DFT results

At the PBE level, Co₃FeO₈ (space group R-3) shows an average volume per atom of 8 Å3/atom.
According to WC, rock-salt HfC (space group Fm-3m) has an average volume per atom of 12 Å3/atom.
According to PBEsol, CoMnMoSc (space group P4mm) has an average DOS within approximately ±0.2 eV of the Fermi level of 0.906 states/eV per atom, a mean Fermi velocity ⟨vF⟩ of 2.008 10⁵ m/s, a spin polarization P close to the Fermi level of 64.49 % and a highest spin moment of any atom of 0.972 Bohr magnetons.
At the PBE level, Li₃PSeS₃ (space group Aem2) shows a calculated energy band gap of 2.4 eV.
At the PBEsol level, stannite GaZn₂CuS₄ (+0.75% uniaxial strain along [001]) shows a unit-cell edge length a of 5.309 Å, a c-axis length of 10.67 Å, a density ρ of 4.332 g cm⁻³, a mean nearest-neighbour (NN) spacing of 2.290 Å, a minimum first-shell distance around Ga of 2.291 Å and a longest Ga–X distance (X = first-shell neighbor) of 2.291 Å. In the lab, unstrained GaZn2CuS4 (I-42m) shows a = 5.363, c = 10.587 Å (299 K, diffraction).
According to GFN1-xTB (tight binding), Al₃Ga₃P₄As₂ (space group Pmm2) (+1% uniaxial strain along [010]) has an average volume per atom of 22 Å3/atom.
At the revPBE level, HfZrCN (space group P4/mmm) shows an average DOS within approximately ±0.2 eV of the Fermi level of 0.231 states/eV per atom and a mean Fermi velocity ⟨vF⟩ of 8.579 10⁵ m/s.
According to LDA, CoRu (space group P2/m) has an average DOS within approximately ±0.2 eV of the Fermi level of 1.354 states/eV per atom and a highest spin moment of any atom of 0.000 Bohr magnetons.